Computed values

tetragonal ZrGaAl₂ in I4/mmm
functional: DFT (PBEsol)
remark: without LO-TO splitting
ω_max(Γ): 305 cm-1

trigonal Ag₄In₃GaO₈ in P-3m1
functional: MS2
computed lowest direct bandgap: 1.280 eV

tetragonal ZrAg₂ in I4/mmm, at the lattice parameters of YAg₂
functional: LDA (VWN)
computed band gap: 0.00 eV

CsRbO2 in C2221
functional: DFT (PBEsol)
hole effective mass mh* harmonically averaged over directions: 4.189 m_0
G_VRH: 9.24 GPa
modulus of elasticity (Hill average): 25.13 GPa
largest normal-mode wavenumber at the simulation cell's Brillouin-zone center: 836.2 cm-1
energy of mixing ΔE_mix (reference states: CsO and RbO, both in space group Cmce): 4.511 meV atom⁻¹
Poisson's ratio νH in the Hill approximation: 0.359

trigonal Ba₃HfTi₂O₉ in P-3m1
functional: DFT (r2SCAN)
remark: doubtful
hole effective mass mh* harmonically averaged over directions: 1.239 m_0

rhombohedral Au₂PdSn in R3m
functional: hybrid DFT (HSE06)
mean density of states in a window of roughly ±0.2 eV centred on EF: 0.320 states/eV per atom
mean Fermi velocity ⟨vF⟩: 10.01 10⁵ m/s

dhcp Pd in P6₃/mmc
functional: DFT (PBEsol)
atomic volume: 14.6 Å³/atom
measured: Pd (Fm-3m): volume = 14.71 Å³/atom (diffraction)

monoclinic YCoNi₃Sn in P2/m
functional: DFT (PBEsol)
compression modulus: 155 GPa

orthorhombic Rb₂VCl₃F in Immm, +2.4% [001] uniaxial strain
functional: DFT (PBEsol)
remark: not the ground state; without LO-TO splitting
ω_max(Γ): 349 cm-1

orthorhombic AlPt₂In in Cmcm
functional: DFT (LDA)
atomic volume: 16.9 Å³/atom

tetragonal Mg₂LaY₃ in P4/mmm
functional: hybrid DFT (HSE06)
computed band gap: 0.00 eV

hexagonal Zr₃Ti₃Ge₂P in P-62m
functional: PBEsol+DMFT
largest local d moment surviving at long times in the paramagnet: 0.075 μ_B
maximum short-time (τ = 0) d-shell moment: 1.629 μ_B
mass enhancement m*/m: 1.097

monoclinic SnSSe in Cc
functional: LAK
atomic volume: 31.2 Å³/atom

tetragonal Ga₅SbAs₄ in I-4m2
functional: DFT (r2SCAN)
calculated density: 5.348 g cm⁻³
avg. NN distance rNN: 2.483 Å
lattice parameter a: 4.079 Å
cell length c: 28.74 Å
average Sb-site bond length (4 nearest neighbors): 2.596 Å

Ta4NbW in C2/m
functional: PET-MAD-S 1.6 (machine-learned potential)
G_VRH: 39.04 GPa
modulus of elasticity (Hill average): 107.2 GPa
largest normal-mode wavenumber at the simulation cell's Brillouin-zone center: 172.0 cm-1
energy of mixing ΔE_mix (reference states: Ta₅W and Nb₅W, both in space group C2/m): -7.633 meV atom⁻¹
Poisson's ratio νH in the Hill approximation: 0.373
vL (polycrystal): 3.508 km s⁻¹

triclinic In₅SnBi₂SbTe in P1
functional: r2SCANh
remark: doubtful: it includes the strain energy of another functional's geometry
energy of mixing ΔE_mix (reference states: In₅SnSb₃Te and In₅SnBi₃Te, both in space group P1): 1.626 meV atom⁻¹